Formula & Space group & System & expt. & Theory & Remark & Result \\
\hline
Zr$_2$PdN & R$\bar{3}$m & - & - & PET-OMat-S (machine-learned potential) & - & elastic stiffness coefficient c$_{44}$ 38.06 GPa; Hill-averaged Poisson ratio 0.360; polycrystalline longitudinal elastic wave velocity v$_l$ 5.230 km/s; transverse sound velocity v$_t$ of the polycrystalline aggregate 2.444 km/s; θ$_D$ from elastic constants 325.5 K \\
Al$_5$P$_2$As$_2$Sb & Imm2 & - & - & DFT (PBEsol) & doubtful & static ε$_r$ 11.8 \\
YOs$_2$Al$_2$B & P4/mmm & - & - & DFT (PBEsol) & - & formation energy per atom -0.49 eV per atom \\
KLaTe$_2$ & R$\bar{3}$m & - & - & optB88-vdW & - & G$_{Hill}$ 16.88 GPa; polycrystalline Young's modulus (Hill) 41.89 GPa; elastic stiffness coefficient c$_{11}$ 54.91 GPa; elastic stiffness coefficient c$_{12}$ 15.01 GPa; elastic stiffness coefficient c$_{13}$ 17.02 GPa \\
AsSCl & P3m1 & in the SbSCl lattice & - & HSEsol & - & calculated minimum vertical band gap 1.972 eV \\
ordered In$_{0.5}$Al$_{0.5}$Bi & R3m & in the InAlSb$_2$ lattice & - & r2SCAN meta-GGA & - & calculated bandgap 0.00 eV \\
InAl2As3 & Imm2 & -3.6% biaxial strain in the (001) plane, other dimensions held & - & GFN1-xTB (tight binding) & - & E(ε) − E(0) 26.84 meV per atom; average in-plane stress (tensile positive) -5.553 GPa \\
RbK₃Cu₄O₄ & Imm2, No. 44 & - & - & r2SCAN meta-GGA & - & calculated bandgap 1.31 eV \\
LaInCu2O4 & P-3m1 & - & - & DFT (PBEsol) & - & elastic stiffness coefficient c$_{13}$ 90.56 GPa; elastic stiffness coefficient c$_{33}$ 240.7 GPa; elastic stiffness coefficient c$_{44}$ 10.14 GPa; Hill-averaged Poisson ratio 0.404; polycrystalline longitudinal elastic wave velocity v$_l$ 4.954 km/s; transverse sound velocity v$_t$ of the polycrystalline aggregate 1.992 km/s \\
Cs2PbBr4 & C2/m & - & - & DFT (PBEsol) & - & cell volume per atom 38.5 Å³/atom \\
MgSO$_4$ & I$\bar{4}$ & - & MgSO4 (Pnma): volume 11.35 Å³/atom (diffraction) & r2SCAN meta-GGA & - & cell volume per atom 17.1 Å³/atom \\
RhPtAl$_2$ & P4/mmm & - & - & HSE06 hybrid DFT & - & formation energy per atom -1.24 eV per atom \\
ordered Cd$_{0.75}$Hg$_{0.25}$Te & R3m & at p = 1 GPa & - & Stillinger-Weber (force field) & without LO-TO splitting & highest-frequency Γ mode without LO–TO splitting 206 cm^-1 \\
TiSi$_4$C$_5$ & R3m & - & - & PET-OMat-S+D3(BJ) (machine-learned potential) & without LO-TO splitting & highest-frequency Γ mode without LO–TO splitting 897 cm^-1 \\
InGa$_2$PAs$_2$ & P3m1 & - & - & DFT (PBEsol) & without LO-TO splitting & highest-frequency Γ mode without LO–TO splitting 346 cm^-1 \\
B2 CoAl & Pm-3m & - & - & HSEsol & - & DOS near E$_F$ (about ±0.4 eV) 0.239 states/eV per atom \\
Ba$_2$Sn$_3$O$_8$ & C2/m & -1.5% biaxial strain parallel to (001) & - & HSE06 hybrid DFT & - & lattice parameter a 12.41 Å; unit-cell parameter b 6.385 Å; lattice constant c 5.522 Å; crystal density 6.103 g/cm^3; ⟨d$_{NN}$⟩ 2.135 Å; shortest Sn–neighbor distance in the first coordination shell 2.046 Å \\
CaAgGa$_2$Ge & I4mm & - & - & DFT (PBEsol) & - & calculated bandgap 0.00 eV \\
InGaSSe$_2$ & Cc & - & - & r²SCAN+SOC & - & calculated bandgap 1.51 eV \\
Li$_9$NTe$_3$ & Pm$\bar{3}$m & - & - & DFT (PBEsol) & - & direction-averaged hole mass m$_h$ (harmonic mean) 0.493 mₑ; G$_{Hill}$ 27.59 GPa; polycrystalline Young's modulus (Hill) 66.13 GPa; elastic stiffness coefficient c$_{11}$ 67.20 GPa; elastic stiffness coefficient c$_{12}$ 21.19 GPa \\
PbZn2SeTe2 & Cm & - & - & HISS & - & calculated minimum vertical band gap 2.542 eV \\
TiMo$_3$S$_6$Te$_2$ & P3m1 & +3% biaxial strain parallel to (0001), zero out-of-plane strain & - & rVV10 & without LO-TO splitting & highest-frequency Γ mode without LO–TO splitting 391 cm^-1 \\
SnPt$_2$S$_4$Se$_2$ & P3m1 & +3% strain applied along the [1$\bar{1}$00] axis & - & DD-PBE0 & - & calculated bandgap 0.59 eV \\
LaBiFe$_2$O$_6$ & R32 & - & - & r2SCAN meta-GGA & - & formation energy per atom -2.04 eV per atom \\